Simulation summary

In the lab, unstrained O2Sn (rutile, P42/mnm) shows a highest zone-centre phonon of 782 cm⁻¹ (single crystal, B2g, Raman active). When rutile O2Sn in P4_2/mnm (+2% biaxial strain in the (100) plane) is calculated with rigid-ion Morse (force field) (remark: without LO-TO splitting), the maximum zone-center phonon frequency (no LO-TO splitting) is 839 cm^-1.

When AlV5 in Cmmm (at 10 GPa) is calculated with DFT-HSE06 (remark: without LO-TO splitting), the maximum zone-center phonon frequency (no LO-TO splitting) is 420 cm^-1.

When B2CTe in I-42d is calculated with DFT-PBEsol (remark: without LO-TO splitting), the maximum zone-center phonon frequency (no LO-TO splitting) is 874 cm^-1.

When Al2B3N5 in I-4m2 (-2% biaxial strain in the (100) plane) is calculated with DFT-PBEsol (remark: without LO-TO splitting), the maximum zone-center phonon frequency (no LO-TO splitting) is 1150 cm^-1.

When stannite Cu2HgGeTe4 in I-42m is calculated with DFT-PBEsol (remark: without LO-TO splitting), the maximum zone-center phonon frequency (no LO-TO splitting) is 220 cm^-1.

We ran PET-MAD-S 1.6 (machine-learned potential) on CuPd4Si3 in P4/mmm (remark: without LO-TO splitting) and found that its maximum zone-center phonon frequency (no LO-TO splitting) is 285 cm^-1.

When AlB2-type B2Ti in P6/mmm (+2.4% biaxial strain in the (10-10) plane, other dimensions held) is calculated with DFT-r2SCAN (remark: without LO-TO splitting), the maximum zone-center phonon frequency (no LO-TO splitting) is 874 cm^-1.

When Ta6AlSn in Pm-3 is calculated with MACE-MPA-0 (machine-learned potential) (remark: without LO-TO splitting), the maximum zone-center phonon frequency (no LO-TO splitting) is 152 cm^-1.

Experimentally, AsIn (zinc blende, F-43m) has a highest zone-centre phonon of 218.7 cm⁻¹ (300 K, micro-Raman backscattering). When AsIn in P4_2/mnm is calculated with DFT-r2SCAN (remark: without LO-TO splitting), the maximum zone-center phonon frequency (no LO-TO splitting) is 234 cm^-1.

When Pb2Sn2Te5Zn in P3m1 is calculated with SevenNet-l3i5 (machine-learned potential) (remark: without LO-TO splitting), the maximum zone-center phonon frequency (no LO-TO splitting) is 161 cm^-1.

When K3SbSe3 in R3m is calculated with SevenNet-0 (machine-learned potential) (remark: without LO-TO splitting), the maximum zone-center phonon frequency (no LO-TO splitting) is 187 cm^-1.

We ran GFN1-xTB (tight binding) on As4Ga5P in I-4m2 (+0.8% biaxial strain in the (001) plane) (remark: without LO-TO splitting) and found that its maximum zone-center phonon frequency (no LO-TO splitting) is 309 cm^-1.